Compound; Space group; Case; Method; Remark; Result; lab value
monoclinic dysprosium magnesium germanide Dy4Mg7Ge6; C2/m, no. 12; (001)-oriented surface; DFT (r2SCAN); -; work function 3.12 eV; -
trigonal mercury hafnium zirconium nitride Hg2Hf2Zr2N3; P-3m1, no. 164; (0001)-oriented surface; DFT (r2SCAN); -; work function 4.45 eV; -
trigonal calcium magnesium nitride CaMg2N2; P-3m1, no. 164; (0001)-oriented surface; DFT (r2SCAN); -; E_surf 0.95 J m-2; -
orthorhombic zirconium tin sulfide ZrSnS3; Pnma, no. 62; -; DFT (r2SCAN); -; ε∞ (r2SCAN) 8.49; -
hexagonal cesium zirconium indium antimonide CsZr3InSb4; P6/mmm, no. 191; -; r2SCAN+rVV10; -; total magnetic moment per atom 0.00 Bohr magnetons per atom; -
triclinic RuSn5Cd6Cu11SiTe18Se6; P1, no. 1; -; r2SCAN+rVV10; -; "elastic shear modulus 20 GPa; Young's modulus E 54 GPa"; -
tetragonal nickel gallium silicide NiGaSi; P4/nmm, no. 129; -; DFT (r2SCAN); -; "elastic shear modulus 49 GPa; Young's modulus E 133 GPa"; -
Sr2(AsO4)Cl; Pbcm; carriers: electrons; HSE06 with spin-orbit coupling where it matters, over all directions; -; electron band mass 0.45 m0; -
cubic sodium lanthanum molybdenum oxide Na3LaMo4O12; Im-3, no. 204; -; DFT (r2SCAN); -; formation energy from the elements -2.37 eV/atom; -
Cs3K(SO4)Te; Pmn21; -; hybrid DFT (HSE06); -; "calculated smallest valence-to-conduction band separation at the same k-point 3.28 eV; volumetric mass density 3.73 g/cm^3; energy above the convex hull of competing phases 22 meV/atom"; -
NiV2O6; C2/m; -; DFT (r2SCAN); -; V/N 12.4 Å3/atom; NiV2O6 (P-1): volume = 10.88 Å³/atom (diffraction)
tetragonal (CH4)(S8); P4/n, no. 85; -; r2SCAN+rVV10; -; "elastic shear modulus 6 GPa; Young's modulus E 15 GPa"; -
ZnAl31As31Po; R3m; (11-20) surface; DFT (r2SCAN); -; E_surf 0.80 J m-2; -
triclinic Hg2Ag2SiSeS4; P1, no. 1; -; DFT (r2SCAN); -; "hydrogenic acceptor binding energy 74.8 meV; effective Bohr radius of a hydrogenic acceptor 6.0 Å; ionisation energy of a hydrogen-like donor 8.7 meV; donor Bohr radius 48.3 Å; static dielectric constant for point-charge screening 17.1"; -
monoclinic strontium tantalum sulfide Sr4Ta2S9; P2/c, no. 13; -; DFT (r2SCAN); -; calculated electronic band gap 1.62 eV; -
rhombohedral iridium telluride Ir2Te3; R-3c, no. 167; -; DFT (r2SCAN); -; "elastic shear modulus 64 GPa; Young's modulus E 165 GPa"; -
orthorhombic strontium hafnium telluride Sr2HfTe4; Pbam, no. 55; -; r2SCAN+rVV10; -; formation energy from the elements -1.50 eV/atom; -
Ca3ZnO4; I-43m; compare: mixture; DFT (PBEsol); -; band gap calculated with the PBEsol functional 3.18 eV; -
Rb5C6; C2221; -; hybrid DFT (HSE06); -; calculated electronic band gap 0.00 eV; -
GaAl3Sb3As; Pmn21; -; r2SCAN+rVV10; -; "volumetric mass density 4.49 g/cm^3; energy above the convex hull of competing phases 31 meV/atom; atomization energy per atom 3.51 eV/atom"; -
monoclinic Bi7Cu8AuP16Se48; C2, no. 5; -; HSE06+D3; -; "volumetric mass density 5.78 g/cm^3; energy above the convex hull of competing phases 10 meV/atom"; -
LiAl5Sb5I; R3m; -; hybrid DFT (HSE06); -; calculated smallest valence-to-conduction band separation at the same k-point 1.53 eV; -
tetragonal titanium zinc antimonide TiZnSb2; I-42d, no. 122; (101)-oriented surface; r2SCAN+rVV10; perhaps lowered by a distortion; E_surf 0.29 J m-2; -
tetragonal Zr2Ni2Sn intermetallic; P42/mnm, no. 136; -; DFT (r2SCAN); -; total magnetic moment per atom 0.00 Bohr magnetons per atom; -
hexagonal lanthanum zinc gallium sulfide La3ZnGaS7; P63, no. 173; (10-10)-oriented surface, against: water; r2SCAN+rVV10; -; "E_vac − E_VBM (semilocal DFT) 5.62 eV; electron affinity χ from a semilocal functional 3.07 eV"; -
orthorhombic TaCoNi2 intermetallic; Pmmn, no. 59; (010)-oriented surface; DFT (r2SCAN); -; work function 4.87 eV; -
Lu2YC; P63mc; -; r2SCAN+D4; -; "elastic shear modulus 37 GPa; Young's modulus E 93 GPa"; -
monoclinic lithium magnesium niobium oxide Li2MgNb4O8; P2/m, no. 10; -; the study of doping limits (r2SCAN, against HSE06's band edges); -; "p-type doping limit relative to the valence band maximum 0.11 eV; n-type doping limit below the CBM 1.42 eV"; -
rhombohedral silver niobium selenide AgNb2Se4; R-3m, no. 166; (0001)-oriented surface; r2SCAN+rVV10; -; E_surf 0.20 J m-2; -
VFe4Co3; R-3m; -; DFT (r2SCAN); -; "volumetric mass density 8.03 g/cm^3; energy above the convex hull of competing phases 67 meV/atom; atomization energy per atom 4.82 eV/atom; electronic density of states at the Fermi level N(EF) 0.44 per eV per atom"; -
orthorhombic calcium aluminum germanide Ca7Al4Ge6; Cmmm, no. 65; -; DFT (r2SCAN); -; V/N 24.2 Å3/atom; -
monoclinic palladium boride Pd5B2; C2/c, no. 15; (310)-oriented surface; DFT (r2SCAN); -; work function 4.89 eV; -